DFT results

AlGaNSb in Pc, +1.5% uniaxial strain along [001] by GGA-PBE → average DOS within approximately ±0.4 eV of the Fermi level 0.105 states/eV per atom, energy relative to the unstrained structure 1.802 meV/atom, uniaxial normal stress (compression negative) 2.157 GPa
SnPbSe$_2$Te, ultrathin sheet by LDA (remark: doubtful) → work function φ 6.01 eV
V$_2$PbP$_4$O$_{14}$ in P$\bar{1}$ by GGA-PBE → atomic volume 12.9 Å3/atom [observed: volume 12.33 Å³/atom (diffraction)]
cubic perovskite AlLaO$_3$, uniaxially strained by +3% along [001] by GW (G₀W₀@PBE) → calculated smallest direct gap 4.598 eV [observed: unstrained AlLaO3 (R-3c): band gap 5.6 eV (single crystal, optical measurement)]
WO$_3$ in Pm$\bar{3}$m by GGA-PBEsol → v$_t$ (polycrystal) 4.330 km s⁻¹, Debye temperature from elastic constants 598.3 K [observed: WO3 (phase not stated): Debye temperature 380 K (1 to 55 K, calorimetric, heat capacity)]
B20 RuSi, at a pressure of 4.5 GPa by GGA-PBE → a 4.703 Å, crystal density 8.245 g/cm3, average nearest-neighbor distance 2.384 Å, distance from ruthenium to the closest atom in its first coordination shell 2.384 Å, longest center-to-vertex distance in the Ru coordination polyhedron 2.881 Å, relative change in volume ΔV/V$_0$ -2.050 % [observed: RuSi (FeSi type, P213) at ambient pressure: a = 4.703 Å, density 8.25 g/cm³]
ScDyTe$_2$ in R$\bar{3}$m by SevenNet-0 (machine-learned potential) → second-order elastic constant C$_{44}$ 42.09 GPa, VRH Poisson's ratio 0.341, longitudinal sound velocity v$_l$ (polycrystalline) 3.536 km s⁻¹, v$_t$ (polycrystal) 1.738 km s⁻¹, Debye temperature from elastic constants 192.9 K
GaCo$_4$AuS$_8$ in F$\bar{4}$3m, at a pressure of 8 GPa by PET-OMat-S (machine-learned potential) → atomic volume 15.3 Å3/atom
FeCo6Ni in Pm by GGA-PBEsol → mean Fe-site bond distance (CN = 12) 2.464 Å
GaN in P6$_3$/mmc, at a pressure of 10 GPa by GW (G₀W₀@PBE) → calculated smallest direct gap 2.914 eV [observed: GaN (2H, P63mc) at ambient pressure: band gap 3.5 eV (2 K, gap at Gamma)]
CaZnSeTe in R3m, at 6 GPa by mBJ (remark: doubtful) → calculated smallest direct gap 0.167 eV
NiAs-type MoN, +1.5% biaxial strain parallel to (0001) by GGA-PBE → average DOS within approximately ±0.2 eV of the Fermi level 0.494 states/eV per atom, mean carrier speed at the Fermi energy 6.656 10⁵ m/s, energy relative to the unstrained structure 8.733 meV/atom, average in-plane stress (tensile positive) 9.162 GPa